Simulation summary

TaMnNi5Rh [Pmmm], +1.6% axial strain in the [010] direction; MS1; calculated band gap 0.0 eV
FeNi2Ga [P4/mmm], at 5 GPa; HSEsol; calculated band gap 0.0 eV
B2 ZrRh; DFT-PBEsol; calculated band gap 0.0 eV; vs experiment: ZrRh (phase not stated): band gap 0 eV (a metal, no gap)
ordered Mg0.5Zn0.5O [P3m1]; DFT-HSE06; calculated band gap 3.5 eV; vs experiment: Mg0.5Zn0.5O (alloy): band gap 4.5 eV (film)
ε-Cu3Sn [Pmmn], uniaxial ε_[010] = +2.4%, ε_⊥ = 0; DFT-PBEsol; calculated band gap 0.0 eV; vs experiment: unstrained Cu3Sn (Cmcm): band gap 0 eV (metallic, no gap)
ScTlS2O8 [P-3m1]; BLYP; calculated band gap 3.9 eV
C6H11NO5 [P1]; DD-r2SCANH; calculated band gap 9.2 eV
Ru2PtAgAl6 [Amm2]; DFT-HSE06; calculated band gap 0.0 eV